Calculated properties

With r2SCAN meta-GGA, we obtain for scheelite-type LiBiF4 a mean atomic volume of 13.0 Å³/atom. When LiBiF4 (I41/a) is measured, the volume is 13.25 Å³/atom (diffraction).